Computed values

SiSSe in C2/m, -4.5% biaxial strain in the (001) plane / LDA+SOC / calculated band gap 2.1 eV
In$_2$Al$_4$P$_3$As$_3$ in P3m1, No. 156, cell parameters taken from Ga$_2$Al$_4$P$_3$As$_3$ / r2SCANh / calculated band gap 2.2 eV
BaRuAs in P4/nmm, No. 129, -2% biaxial strain parallel to (001) / SCAN / calculated band gap 0.0 eV
AgCu$_2$PS$_4$ in Pmn2$_1$, No. 31, +0.8% [010] uniaxial strain / LDA / calculated band gap 1.0 eV
Mg2HgZnTe3Se in Pm / LDA / calculated band gap 0.8 eV
L12 VRh$_3$, -0.75% [111] uniaxial strain / HSE12 / calculated band gap 0.0 eV
SrCuO$_6$I in P312, No. 149, +0.75% [1$\bar{1}$00] uniaxial strain / HISS / calculated band gap 3.5 eV
half-Heusler TaIrGe / HSE06 / calculated band gap 1.6 eV; vs experimental value: band gap = 1.64 eV (cubic half-Heusler (LiAlSi-type), ceramic, 300 K, UV-vis diffuse reflectance)
NbCoSi in F$\bar{4}$3m, No. 216, +3% [111] uniaxial strain / PBEsol / calculated band gap 0.8 eV
AlSiS in R$\bar{3}$m, No. 166 / PBE0 / calculated band gap 2.2 eV
BaAlGaSiSe$_6$ in P1, No. 1 / evGW0@r2SCAN / calculated band gap 3.7 eV
Ga$_2$AlP$_2$Bi in Imm2, No. 44, cell parameters taken from Ga$_2$AlP$_2$Sb / r2SCAN / calculated band gap 0.6 eV
iron digermanide in I4/mcm, No. 140, +0.8% biaxial strain parallel to (110) / LAK / calculated band gap 0.0 eV; vs experimental value: unstrained FeGe2 (I4/mcm): band gap = 0 eV (metallic, no gap)
TeSe2 in C2, -3% uniaxial strain along [010], other dimensions held / GLLB-SC / calculated band gap 1.5 eV
NS$_2$O in P$\bar{1}$, No. 2, at 2 GPa / HSE06+D3(BJ) / calculated band gap 2.7 eV
BaCoNiAs$_2$ in I$\bar{4}$m2, No. 119 / r2SCAN / calculated band gap 0.0 eV